First-principles data

Within DFT (LDA), ordered Sb₂Se₁.₅Te₁.₅ (space group Pm) is found to have a reciprocal of the direction-averaged inverse hole effective mass of 0.290 m_0.

MnS2 (space group Pnnm) (+1.5% uniaxial strain along [100]) was studied in DFT-HSE06, where its largest atomic spin magnetic moment equals 1.331 Bohr magnetons. Experimentally, unstrained MnS2 (Pa-3) has an ordered moment of 5 μB (for Mn, 4.2 K).

Within PET-OMAD-S (machine-learned potential), Ga5Al3P3As5 (space group P3m1) is found to have a second-order elastic constant C44 of 31.39 GPa.

Within DFT-PBEsol, SrPbTi2O6 (space group P4/mmm) (+2% biaxial strain in the (001) plane) (remark: doubtful) is found to have a reciprocal of the direction-averaged inverse hole effective mass of 1.633 m_0.

Hg₃SeTe₂ (space group P3m1) was studied in DFT-PBEsol (remark: without LO-TO splitting), where its highest Γ-point phonon frequency equals 161 1/cm.

ordered Ge₀.₆₂₅Si₀.₃₇₅ (space group P3m1) (under biaxial strain of +2% in the (0001) plane) was studied in GFN1-xTB (tight binding), where its E_strain equals 8.687 meV per atom and its average in-plane stress (σ_xx + σ_yy)/2 (tensile > 0) equals 2.855 GPa.

Within TPSS, WP (space group P6̄m2) (under biaxial strain of +3% in the (0001) plane) is found to have a DOS within ~0.2 eV of E_F of 0.471 states/eV per atom and an average Fermi velocity of 5.842 10⁵ m/s.

TaInSe₄ (space group Cmmm) (in the BiTaSe₄ lattice) was studied in DFT-PBE, where its calculated bandgap equals 0.00 eV.

Within PET-OMAD-S (machine-learned potential), Cu₃Cl₂Br (space group I4/mmm) is found to have a V/N of 16.6 Å3/atom.

Within GLLB-SC, Y₂O₃ (space group P2₁/m) (under biaxial strain of -0.75% in the (010) plane) is found to have a calculated E_g^dir of 5.834 eV. When unstrained Y2O3 (Ia-3) is measured, the band gap is 5.6 eV (approximate).

Within EAM (force field), Cu₂NiFe₂ (space group Immm) is found to have an isotropic shear modulus μ (Hill approximation) of 42.41 GPa, a modulus of elasticity (Hill average) of 115.2 GPa, a ν (Hill average) of 0.357, a polycrystalline longitudinal elastic wave velocity v_l of 4.753 km s⁻¹, a transverse wave speed c_T in a polycrystalline solid of 2.238 km s⁻¹ and a Debye temperature from elastic constants of 330.6 K.

Within PW91, LuYAl2O6 (space group Fm-3m) is found to have an electron band mass of 0.45 m_0.

Within DFT-HSE06, a freestanding sheet of Y₂OSe₂ (in the Bi₂OSe₂ lattice) is found to have an IP of 5.23 eV.

SrSnBr4 (space group P4/nmm) (at 1 GPa) was studied in r²SCAN+rVV10, where its calculated bandgap equals 2.76 eV.

Within DFT-PBE, CO₂ (space group R32) is found to have a lowest optical phonon frequency at Γ (imaginary shown as negative) of -229.2 1/cm, a mean clamped-ion dielectric constant of 2.860, a directionally averaged long-wavelength refractive index of 1.691 and an extraordinary minus ordinary refractive index of 0.070. When CO2 (solid, Pa-3) is measured, the refractive index is 1.41 (at 589 nm).

Within PET-OMat-S (machine-learned potential), HfWN2 (space group P-6m2) is found to have a formation energy of -0.93 eV/atom.

Al₂NiTi (space group I4/mmm) (+3% uniaxial strain parallel to [001]) was studied in BLYP, where its net magnetic moment μ equals 0.30 μB per atom.

In4As3Sb (space group Cm) (+2% biaxial strain in the (001) plane) was studied in PET-OMat-S (machine-learned potential), where its E_strain equals 5.736 meV per atom and its average in-plane stress (σ_xx + σ_yy)/2 (tensile > 0) equals 1.442 GPa.

Within DFT-PBE, Zn₆TeSe₅ (space group R32) is found to have a formation energy of -0.34 eV/atom.

PdCo₆ (space group C2/m) was studied in WC, where its DOS within ~0.2 eV of E_F equals 1.035 states/eV per atom, its spin polarisation of the electronic states near the Fermi level equals -72.96 % and its largest atomic spin magnetic moment equals 1.706 Bohr magnetons.

Sn₃CuAu₂ (space group P3̄m1) was studied in DFT-PBEsol, where its unit-cell parameter a equals 4.268 Å, its c-axis length equals 16.04 Å, its crystallographic density D_x equals 10.68 g/cm3, its average nearest-neighbor distance ⟨d_NN⟩ equals 2.702 Å, its shortest Au–neighbor distance in the first coordination shell equals 2.591 Å and its maximum first-shell Au–neighbour separation r_max equals 2.843 Å.

TiCaO₂S (space group P4/mmm) was studied in DFT-r2SCAN (remark: doubtful), where its reciprocal of the direction-averaged inverse hole effective mass equals 1.433 m_0.

NiO (space group P4₂/mmc) was studied in PET-OMat-S (machine-learned potential), where its V/N equals 10.5 Å3/atom. In experiments on NiO (Fm-3m), the volume is 9.08 Å³/atom (diffraction).

MgFeCr4O8 (space group Imm2) was studied in SevenNet-0 (machine-learned potential) (remark: doubtful), where its lowest optical phonon frequency at Γ (imaginary shown as negative) equals 124.0 1/cm.